Simulation summary

Q: What does DFT-PBE give for CuPt-ordered InGaP2 (space group R3m) (+1% biaxial strain in the (0001) plane)?
A: The volume is 24.0 Å³/atom.

Q: What does PBE+U give for cubic Pt₂Gd₂O₇ (space group Fd3̄m)?
A: The volume is 12.7 Å³/atom.

Q: What does DFT-r2SCAN give for monoclinic ordered W₀.₇₅Mo₀.₂₅Ge₀.₂₅Si₁.₇₅ (space group Cm) (+3.6% biaxial strain in (001), no Poisson relaxation)?
A: The density of states within about 0.4 eV of the Fermi level is 0.133 states/eV per atom, the energy relative to the unstrained cell is 56.12 meV/atom and the mean in-plane stress, positive in tension is 16.84 GPa.

Task: estimate the DFT-PBE result for rhombohedral ordered CuSn₀.₅Ge₀.₅O₃ (space group R3) (using the Cd₂SnGeO₆ cell parameters).
Answer: net moment 0.20 μB/atom

Task: estimate the DFT-PBE result for orthorhombic Sc₂GaIn₂Sb₅ (space group Imm2).
Answer: mean electron mass 0.51 m_e

Task: estimate the rev-vdW-DF2 result for AlB5N6 (space group Amm2) (at 1.5 GPa).
Answer: lattice constant a 6.367 Å, lattice constant b 2.588 Å, lattice constant c 13.75 Å, density 2.420 g/cm³, mean distance to the nearest neighbour 1.474 Å and shortest distance from N to its first shell of neighbours 1.376 Å

Task: estimate the DFT-PBE result for orthorhombic Pt₆Co₅Fe (space group Cmmm) ((001) in-plane biaxial strain of +1.5%).
Answer: longest distance from Pt to its first shell of neighbours 2.753 Å and strain normal to the (001) plane -0.853 %

Q: What does SevenNet-0 (machine-learned potential) give for trigonal ordered In₀.₅Ga₀.₂₅Al₀.₂₅P (space group P3m1)?
A: The volume is 23.5 Å³/atom.

Q: What does SevenNet-0 (machine-learned potential) give for monoclinic BiNa₆SbO₈ (space group P2) ((100) in-plane biaxial strain of -4.5%)?
A: The volume is 12.4 Å³/atom.

Task: estimate the rVV10 result for hexagonal ordered W₀.₂₅Mo₀.₇₅Te₂ (space group P6̄m2).
Answer: elastic constant C33 49.90 GPa, elastic constant C44 16.52 GPa and Poisson's ratio (Hill average) 0.226

Q: What does DFT (LDA) give for tetragonal YLaP₂ (space group P4/mmm)?
A: The bulk modulus is 88 GPa.

Task: estimate the DFT-PBE result for rock salt ZnO ((001) in-plane biaxial strain of -0.5%).
Answer: volume 10.0 Å³/atom
As measured, unstrained ZnO (P63mc) has a volume of 11.90 Å³/atom (298 K, diffraction).

Q: What does DFT-PBEsol give for Pd3Co3GeSi2 (space group P-6) (spins alternating (0001) planes) (remark: doubtful: it includes the strain energy of another functional's geometry)?
A: The energy relative to the ferromagnetic start is 15.47 meV per Co atom.

Q: What does DFT-PBEsol give for hexagonal ordered YIn₀.₅Ga₀.₅O₃ (space group P6̄m2)?
A: The lowest optical phonon at the zone centre (negative if imaginary) is 16.78 cm⁻¹.

Task: estimate the PBE0@PBE result for Si2CO6 (space group C222).
Answer: computed band gap 8.67 eV

Task: estimate the r2SCAN+D3(BJ) result for monoclinic ZrS₃ (space group P2₁/m) ((001) in-plane biaxial strain of +1%).
Answer: lattice constant a 5.188 Å, lattice constant b 3.670 Å, lattice constant c 8.941 Å, density 3.686 g/cm³, mean distance to the nearest neighbour 2.338 Å and shortest distance from S to its first shell of neighbours 2.066 Å
In experiments on ZrS3 (P21/m), a = 5.111, b = 3.618, c = 8.973 Å (powder XRD at room temperature, on the paper's own axes). In experiments on unstrained ZrS3 (monoclinic, P21/m), the density is 3.66 g/cm³ (298 K).

Task: estimate the DFT-PBEsol result for monoclinic Nb₃AsP₂ (space group C2).
Answer: lowest optical phonon at the zone centre (negative if imaginary) 132.5 cm⁻¹

Task: estimate the WC result for a freestanding sheet of SnS₂.
Answer: mean electron mass 0.39 m_e

Task: estimate the DFT-PBE result for tetragonal TaGaSr₂O₆ (space group I4/m) ((001) in-plane biaxial strain of +0.5%).
Answer: lowest optical phonon at the zone centre (negative if imaginary) -44.22 cm⁻¹, mean electronic relative permittivity 4.526, long-wavelength refractive index (mean over directions) 2.127 and birefringence (extraordinary less ordinary index) 0.011

Task: estimate the PET-MAD-S 1.6 (machine-learned potential) result for trigonal La₂O₃ (space group P3̄m1) ((101̄0) in-plane biaxial strain of -2.4%).
Answer: energy relative to the unstrained cell 6.525 meV/atom and mean in-plane stress, positive in tension -2.872 GPa

Task: estimate the DFT-r2SCAN result for BaAg2O2 (space group I41/amd) (on the lattice of SrAg2O2).
Answer: hole mass (harmonic mean over directions) 0.560 m_e

Task: estimate the DFT-PBEsol result for monoclinic Ni₂PdFe₃ (space group C2/m).
Answer: volume 11.6 Å³/atom

Task: estimate the DFT-r2SCAN result for a freestanding sheet of GaTe.
Answer: mean electron mass 0.27 m_e

Task: estimate the DFT-PBE result for cubic Ag₃NaCl₄ (space group P4̄3m).
Answer: bulk modulus 26 GPa